DFT-PBEsol run on Li3Sb (lithium antimonide) (Fm-3m, No. 225), -0.8% uniaxial strain along [110] finished: average volume per atom = 17.0 A^3/atom; vs measured: unstrained Li3Sb (Fm-3m): volume = 17.75 Å³/atom (diffraction)
DFT-PBEsol run on Cu (copper) finished: average volume per atom = 11.4 A^3/atom; vs measured: volume = 11.83 Å³/atom (diffraction)
AM05 run on VZrC2 (P-6m2, No. 187) finished: average volume per atom = 12.7 A^3/atom
SCAN run on Li2RhGa (F-43m, No. 216) finished: average volume per atom = 13.0 A^3/atom; vs measured: volume = 13.72 Å³/atom (diffraction)
PET-OMat-S (machine-learned potential) run on InGaNAs (R3m) finished: average volume per atom = 19.5 A^3/atom
DFT-PBE run on ScAuGe (P6_3mc, No. 186), -4.5% biaxial strain in the (0001) plane finished: average volume per atom = 18.1 A^3/atom; vs measured: unstrained ScAuGe (P63mc): volume = 18.34 Å³/atom (diffraction)
DFT-PBEsol run on ordered In0.5Ga0.5N (R3m, No. 160), +3% uniaxial strain along [0001] finished: average volume per atom = 13.6 A^3/atom
PET-OMAD-S (machine-learned potential) run on TiPtSi (F-43m, No. 216) finished: average volume per atom = 16.6 A^3/atom